hexagonal Sb2Te (P-3m1), Be-for-Sb substitution (site 1 of 3), 1 in 24; r2SCAN-L; near-Fermi-level density of states (DOS, window half-width ≈ 0.4 eV) 0.165 states/eV per atom
ordered CaZn2Ge0.5Si1.5 (C222); r²SCAN; near-Fermi-level density of states (DOS, window half-width ≈ 0.4 eV) 0.168 states/eV per atom
ScHfN2 (P63/mmc), neutral B interstitial defect, 32-atom cell; HISS; near-Fermi-level density of states (DOS, window half-width ≈ 0.4 eV) 0.178 states/eV per atom
Sr2TiTaO6 (Fm-3m), neutral Ti-site vacancy, 40-atom cell; r2SCAN+SOC; near-Fermi-level density of states (DOS, window half-width ≈ 0.4 eV) 0.000 states/eV per atom
B11 TiAg (P4/nmm), Zr-for-Ti substitution, 1 in 16; HSE06; near-Fermi-level density of states (DOS, window half-width ≈ 0.4 eV) 0.322 states/eV per atom
Co3Ag2Cu3 (Cm); r²SCAN; near-Fermi-level density of states (DOS, window half-width ≈ 0.4 eV) 0.599 states/eV per atom; spin polarisation of the electronic states near the Fermi level -56.29 %; maximum site-projected spin moment 2.045 μB
MoCr4Pt (F-43m); BEEF-vdW; near-Fermi-level density of states (DOS, window half-width ≈ 0.4 eV) 1.007 states/eV per atom
LaCoIn5 (P4/mmm), Sr-for-La substitution, 1 in 4; GGA-PBEsol; near-Fermi-level density of states (DOS, window half-width ≈ 0.4 eV) 0.456 states/eV per atom
Sr2RuRhO6 (R-3), Sc substituting for Sr, 1 in 6; GGA-PBEsol; near-Fermi-level density of states (DOS, window half-width ≈ 0.4 eV) 0.405 states/eV per atom; spin polarisation of the electronic states near the Fermi level -34.36 %; total spin moment per cell 7.956 μB; maximum site-projected spin moment 1.329 μB
Ti3Cr2C2N3 (R-3m), neutral C vacancy, 40-atom cell; GGA-PBEsol; near-Fermi-level density of states (DOS, window half-width ≈ 0.4 eV) 0.585 states/eV per atom; spin polarisation of the electronic states near the Fermi level 27.64 %; total spin moment per cell 10.68 μB; maximum site-projected spin moment 1.629 μB
Pd2AuSi4 (R-3m); AM05; near-Fermi-level density of states (DOS, window half-width ≈ 0.4 eV) 0.309 states/eV per atom
tetragonal molybdenum digermanide, Lu-for-Mo substitution, 1 in 9; AM05; near-Fermi-level density of states (DOS, window half-width ≈ 0.4 eV) 0.301 states/eV per atom
Ti3VS8 (Immm); optB86b-vdW+SOC; near-Fermi-level density of states (DOS, window half-width ≈ 0.4 eV) 0.449 states/eV per atom; maximum site-projected spin moment 0.828 μB; largest orbital moment magnitude on any atom 0.019 μB
ordered TaWS1.5Se2.5 (P3m1), neutral W-site vacancy (site 2 of 2), 48-atom cell; r2SCAN+SOC; near-Fermi-level density of states (DOS, window half-width ≈ 0.4 eV) 0.453 states/eV per atom
Ba2As (Pnma), neutral Ba vacancy (9-fold site), 24-atom cell; r²SCAN; near-Fermi-level density of states (DOS, window half-width ≈ 0.4 eV) 0.750 states/eV per atom
Y4BiAs2Se (P2/m); LDA; near-Fermi-level density of states (DOS, window half-width ≈ 0.4 eV) 0.276 states/eV per atom
NaCl-type plutonium monobismuthide; GGA-PBEsol; near-Fermi-level density of states (DOS, window half-width ≈ 0.4 eV) 3.829 states/eV per atom; spin polarisation of the electronic states near the Fermi level 92.66 %; maximum site-projected spin moment 4.947 μB [measured: ordered moment = 0.5 μB (for Pu)]
Ti2VCN2 (I4mm), P substituting for C, 1 in 5; PBEsol+U; near-Fermi-level density of states (DOS, window half-width ≈ 0.4 eV) 0.502 states/eV per atom
Rb4Fe2S5 (P-1), neutral Fe-site vacancy (site 2 of 2), 44-atom cell; WC (remark: not the ground state); near-Fermi-level density of states (DOS, window half-width ≈ 0.4 eV) 0.408 states/eV per atom; spin polarisation of the electronic states near the Fermi level 35.96 %; total spin moment per cell 22.34 μB; maximum site-projected spin moment 3.022 μB
TaMnB4 (P6/mmm); r²SCAN; near-Fermi-level density of states (DOS, window half-width ≈ 0.4 eV) 0.267 states/eV per atom; maximum site-projected spin moment 2.907 μB
TaMoSe4 (Pmma), P-for-Se substitution (next to 2 Mo and 1 Ta), 1 in 16; rVV10; near-Fermi-level density of states (DOS, window half-width ≈ 0.4 eV) 0.577 states/eV per atom
LaPt2B (P3212), Ba-for-La substitution, 1 in 9; GGA-PBEsol; near-Fermi-level density of states (DOS, window half-width ≈ 0.4 eV) 0.324 states/eV per atom
Rh3PtTe8 (C2/m), neutral antisite Rh on the Te sublattice (site 1 of 3), 36-atom cell; r2SCAN+SOC; near-Fermi-level density of states (DOS, window half-width ≈ 0.4 eV) 0.511 states/eV per atom
PdPtBi2 (P-3m1); r²SCAN; near-Fermi-level density of states (DOS, window half-width ≈ 0.4 eV) 0.457 states/eV per atom